Volume: calculated and measured

### Pr2Mn3Cu9P7 (P-6)
| source | value | notes |
|---|---|---|
| r2SCAN meta-GGA | 14.62 Å³/atom | calculated |
| expt. | 14.78 Å³/atom | 173 K, diffraction |

### Li3BiO3 (P-1)
| source | value | notes |
|---|---|---|
| r2SCAN meta-GGA | 12.37 Å³/atom | calculated |
| expt. | 12.51 Å³/atom | diffraction |

### RbU(SO4)2 (P63/mmc)
| source | value | notes |
|---|---|---|
| r2SCAN+U | 14.43 Å³/atom | calculated |
| expt. | 14.59 Å³/atom | 296 K, diffraction |

### PbCo2(HPO3)3 (R3m)
| source | value | notes |
|---|---|---|
| r2SCAN+U | 11.59 Å³/atom | calculated |
| expt. | 11.55 Å³/atom | 293 K, diffraction |